AuPt3Sn8 (No. 148), at 4.5 GPa; r²SCAN; a-axis length: 9.193 angstrom; lattice constant c: 11.26 angstrom; ρ: 10.47 g/cm3; mean NN distance: 2.661 angstrom; shortest Pt–neighbor distance in the first coordination shell: 2.644 angstrom; largest Pt–ligand distance in the first coordination shell: 2.684 angstrom
CdO4U (No. 166); r²SCAN; a-axis length: 3.851 angstrom; lattice constant c: 17.64 angstrom; ρ: 9.117 g/cm3; mean NN distance: 2.158 angstrom; vs experiment: a = 3.864, c = 17.46 Å (α, powder diffraction)
Y2Ni3MnGe4 (P-4m2), -0.8% biaxial strain in the (001) plane; r²SCAN; a-axis length: 4.003 angstrom; lattice constant c: 10.09 angstrom; ρ: 7.180 g/cm3; mean NN distance: 2.516 angstrom; shortest Y–neighbor distance in the first coordination shell: 3.057 angstrom; largest Y–ligand distance in the first coordination shell: 3.286 angstrom
Ti3Nb2Mo2 (C2/m); r²SCAN; a-axis length: 10.13 angstrom; lattice parameter b: 3.224 angstrom; lattice constant c: 7.277 angstrom; ρ: 7.399 g/cm3; mean NN distance: 2.726 angstrom; interaxial angle β in the conventional cell: 100.2 °
CaCoIn (No. 62), at 0.5 GPa; r²SCAN; a-axis length: 7.191 angstrom; lattice parameter b: 4.290 angstrom; lattice constant c: 7.973 angstrom; ρ: 5.775 g/cm3; mean NN distance: 2.770 angstrom; shortest Ca–neighbor distance in the first coordination shell: 3.006 angstrom
Al3Co4Si (No. 123), at 5 GPa; GGA-PBEsol; a-axis length: 2.774 angstrom; lattice constant c: 11.21 angstrom; ρ: 6.636 g/cm3; mean NN distance: 2.388 angstrom; shortest Si–neighbor distance in the first coordination shell: 2.348 angstrom; largest Si–ligand distance in the first coordination shell: 2.348 angstrom
Cd2SeTe (No. 31); r²SCAN; a-axis length: 4.497 angstrom; lattice parameter b: 8.994 angstrom; lattice constant c: 6.317 angstrom; ρ: 5.608 g/cm3; mean NN distance: 2.703 angstrom; shortest distance between cadmium and a neighbouring atom: 2.660 angstrom
brownmillerite In2O5Sr2, -1.6% biaxial strain in the (100) plane; r²SCAN; a-axis length: 16.16 angstrom; lattice parameter b: 5.982 angstrom; lattice constant c: 5.753 angstrom; ρ: 5.790 g/cm3; mean NN distance: 2.158 angstrom; shortest In–neighbor distance in the first coordination shell: 2.030 angstrom; vs experiment: In2O5Sr2 (Ima2): a = 15.84, b = 6.049, c = 5.81 Å (diffraction, on the paper's own axes)
Pu2C3-type yttrium sesquicarbide; r²SCAN; a-axis length: 8.243 angstrom; ρ: 5.072 g/cm3; mean NN distance: 1.803 angstrom; shortest Y–neighbor distance in the first coordination shell: 2.509 angstrom; largest Y–ligand distance in the first coordination shell: 2.817 angstrom; vs experiment: a = 8.233 Å (Pu2C3 type, prepared at 70 kbar, 1300 C, X-ray diffraction), density = 5.09 g/cm³ (Pu2C3 type, X-ray density; prepared at 70 kbar, 1300 C, X-ray diffraction)
WSn3S5Se3 (Cm); r²SCAN; a-axis length: 12.84 angstrom; lattice parameter b: 7.614 angstrom; lattice constant c: 7.377 angstrom; ρ: 5.239 g/cm3; mean NN distance: 2.522 angstrom; interaxial angle β in the conventional cell: 124.5 °
Al5AsGaP5 (No. 156); r²SCAN; a-axis length: 3.892 angstrom; lattice constant c: 19.06 angstrom; ρ: 2.885 g/cm3; mean NN distance: 2.374 angstrom
Ni3Si (Pm-3m); r²SCAN; a-axis length: 3.465 angstrom; ρ: 8.153 g/cm3; mean NN distance: 2.450 angstrom; shortest Si–neighbor distance in the first coordination shell: 2.450 angstrom; largest Si–ligand distance in the first coordination shell: 2.450 angstrom; vs experiment: a = 3.504 Å (Cu3Au type), density = 7.9 g/cm³ (cubic)